{"formula": "H2KLiSe2", "sg": "P-4m2, No. 115", "xc": "PBE0@PBE", "calculated band gap Eg [eV]": 4.0}
{"formula": "AlBSb2", "sg": "R3m, No. 160", "xc": "LDA", "remark": "doubtful: so small a gap may close between the k-points", "calculated band gap Eg [eV]": 0.0}
{"formula": "Ga2AsCl", "sg": "Pmn21", "case": "+1.12% shear strain between [001] and [010]", "xc": "LDA", "calculated band gap Eg [eV]": 0.0}
{"formula": "CdFe2O4 spinel ferrite", "xc": "LAK", "remark": "not the ground state", "calculated band gap Eg [eV]": 1.0, "experiment": "band gap = 2.3 eV (n-type electrode)"}
{"formula": "GeO4Si", "sg": "P2_1/c, No. 14", "xc": "PBEsol", "calculated band gap Eg [eV]": 2.9}
{"formula": "SnWO5", "sg": "Pmn21", "case": "at 3 GPa", "xc": "PBE0@PBE", "calculated band gap Eg [eV]": 3.2}
{"formula": "NSc", "sg": "F-43m, No. 216", "case": "on the lattice of GaN", "xc": "HSE06", "calculated band gap Eg [eV]": 3.5, "experiment": "unstrained NSc (rock salt, Fm-3m): band gap = 1.2 eV (ARPES)"}
{"formula": "BiSbSeTe2", "case": "sheet", "xc": "HSE06", "calculated band gap Eg [eV]": 1.1}
{"formula": "Cd4Mg2S5Se", "sg": "P3m1, No. 156", "xc": "LDA", "calculated band gap Eg [eV]": 1.1}
{"formula": "rutile TiO2", "sg": "P42/mnm", "xc": "HSEsol", "calculated band gap Eg [eV]": 3.3, "experiment": "band gap = 3.0 eV (rutile, direct)"}
{"formula": "B2 ScRu", "sg": "Pm-3m", "case": "-3.6% uniaxial strain along [001]", "xc": "r2SCAN", "calculated band gap Eg [eV]": 0.0}
{"formula": "MgO2Pb", "sg": "P4mm, No. 99", "xc": "PBE0@PBE", "calculated band gap Eg [eV]": 3.2}
{"formula": "marcasite-type As2Ru", "sg": "Pnnm, No. 58", "xc": "r2SCAN", "calculated band gap Eg [eV]": 0.6, "experiment": "band gap = 0.69 eV (powder, temperature-dependent resistivity)"}
{"formula": "InO4ScZn", "sg": "R3m, No. 160", "case": "+4.5% shear strain between [0001] and [1-100]", "xc": "PBE", "calculated band gap Eg [eV]": 1.7}
{"formula": "B8N7P", "sg": "Cm, No. 8", "xc": "PBE", "calculated band gap Eg [eV]": 0.7}
{"formula": "Se2Zr", "sg": "P4_2/nmc, No. 137", "xc": "HSE06", "calculated band gap Eg [eV]": 1.2, "experiment": "Se2Zr (phase not stated): band gap = 1.2 eV (single crystal, 298 K, indirect, E perpendicular to c, optical transmission)"}
{"formula": "Ni2Si2Y", "sg": "I4/mmm, No. 139", "case": "+1.6% uniaxial strain along [100], other dimensions held", "xc": "PBEsol", "calculated band gap Eg [eV]": 0.0}
{"formula": "Ge2NiPt", "sg": "Pmc2_1, No. 26", "case": "+1% uniaxial strain along [001]", "xc": "PBE", "calculated band gap Eg [eV]": 0.0}
{"formula": "Co3Fe2Ni6Pt", "sg": "Pm, No. 6", "xc": "WC", "calculated band gap Eg [eV]": 0.0}
{"formula": "SSeW", "case": "nanosheet, +2% biaxial strain in its plane", "xc": "HSE06", "remark": "doubtful: the step to a band edge, which was taken from another method's bands, may not hold here", "calculated band gap Eg [eV]": 2.1}
{"formula": "AlBN2", "sg": "P-3m1, No. 164", "xc": "HSE06", "calculated band gap Eg [eV]": 3.4}
{"formula": "NbO6SbSr2", "sg": "Pmm2, No. 25", "xc": "HSE06@PBE", "calculated band gap Eg [eV]": 1.9}
{"formula": "beta-SeSn", "xc": "HSE06", "remark": "doubtful: the k-points may have missed a band edge, or a crossing of bands", "calculated band gap Eg [eV]": 0.7, "experiment": "SeSn (Pnma): band gap = 0.9 eV (indirect)"}
{"formula": "CaH12O6Br2", "sg": "P321", "xc": "LAK", "calculated band gap Eg [eV]": 4.5}